Computed values

We ran PBEsol on Al2O6PbSn (P4/mmm) and found that its ρ_calc is 5.796 g/cc, its mean NN distance is 2.170 angstrom, its lattice parameter along the a axis is 4.079 angstrom, its lattice parameter c is 8.195 angstrom and its average distance from the Al site to its 12 nearest neighbors is 2.890 angstrom. We ran r²SCAN on AgZnF3 (Pnma) and found that its ρ_calc is 6.147 g/cc, its mean NN distance is 2.107 angstrom, its lattice parameter along the a axis is 5.620 angstrom, its lattice parameter c is 5.594 angstrom and its average distance from the Ag site to its 8 nearest neighbors is 2.603 angstrom. When Al4NiPtRu2 (Pm) is calculated with PBE, the ρ_calc is 8.060 g/cc, the mean NN distance is 2.510 angstrom, the lattice parameter along the a axis is 6.203 angstrom, the b lattice parameter is 2.888 angstrom, the lattice parameter c is 6.485 angstrom and the ∠(a, c) of the conventional cell is 90.01 degrees. We ran PBE on A15 Mo3Pt and found that its ρ_calc is 12.75 g/cc, its mean NN distance is 2.579 angstrom, its lattice parameter along the a axis is 5.010 angstrom and its average distance from the Mo site to its 14 nearest neighbors is 2.911 angstrom. In the lab, it shows a = 4.987 Å (diffraction). When PtSi (Fm-3m) is calculated with PBE, the ρ_calc is 11.51 g/cc, the mean NN distance is 2.525 angstrom, the lattice parameter along the a axis is 5.050 angstrom and the shortest distance between platinum and a neighbouring atom is 2.525 angstrom. As measured, PtSi (orthorhombic, Pnma) has a density of 12.4 g/cm³ (298 K). We ran PBE+D3(BJ) on GaInS2 (P-6m2) and found that its ρ_calc is 4.333 g/cc, its mean NN distance is 2.441 angstrom, its lattice parameter along the a axis is 3.727 angstrom, its lattice parameter c is 15.84 angstrom and its average distance from the S site to its 3 nearest neighbors is 2.441 angstrom. When AgSn3 (P-6m2) is calculated with PBE, the ρ_calc is 7.604 g/cc, the mean NN distance is 3.105 angstrom, the lattice parameter along the a axis is 3.372 angstrom, the lattice parameter c is 10.29 angstrom and the average distance from the Sn site to its 12 nearest neighbors is 3.337 angstrom. When BeCl2 (Fm-3m) is calculated with PBE+D3(BJ), the ρ_calc is 2.547 g/cc, the mean NN distance is 2.567 angstrom, the lattice parameter along the a axis is 5.929 angstrom and the shortest distance between beryllium and a neighbouring atom is 2.567 angstrom. When BeCl2 (phase not stated) is measured, the density is 1.9 g/cm³ (specific gravity). When AlHfN6Zr4 (Pm) is calculated with PBEsol, the ρ_calc is 8.056 g/cc, the mean NN distance is 2.180 angstrom, the lattice parameter along the a axis is 5.519 angstrom, the b lattice parameter is 3.148 angstrom, the lattice parameter c is 7.764 angstrom and the ∠(a, c) of the conventional cell is 90.22 degrees. When Al3P2As (P3m1) is calculated with LDA, the ρ_calc is 2.883 g/cc, the mean NN distance is 2.370 angstrom, the lattice parameter along the a axis is 3.896 angstrom, the lattice parameter c is 9.542 angstrom and the average distance from the Al site to its 4 nearest neighbors is 2.386 angstrom. When InGa2BN4 (P3m1) is calculated with r²SCAN, the ρ_calc is 6.039 g/cc, the mean NN distance is 1.822 angstrom, the lattice parameter along the a axis is 3.137 angstrom, the lattice parameter c is 10.36 angstrom and the average distance from the In site to its 4 nearest neighbors is 2.074 angstrom. We ran PBEsol on GePtSSe (P4mm) and found that its ρ_calc is 8.907 g/cc, its mean NN distance is 2.560 angstrom, its lattice parameter along the a axis is 3.708 angstrom, its lattice parameter c is 5.135 angstrom and its average distance from the Pt site to its 3 nearest neighbors is 2.586 angstrom.